At the PET-MAD-S 1.6 (machine-learned potential) level, TiN (titanium nitride) (keeping the ZrN lattice) (remark: without LO-TO splitting) shows an ω_max(Γ) of 273 cm-1.
According to GGA-PBE, 4H-silicon carbide ((0001) biaxial strain, ε = +1.5%) (remark: without LO-TO splitting) has an ω_max(Γ) of 881 cm-1. When unstrained SiC (3C (zinc blende), F-43m) is measured, the highest zone-centre phonon is 797.5 cm⁻¹ (292 K, FTIR reflectance).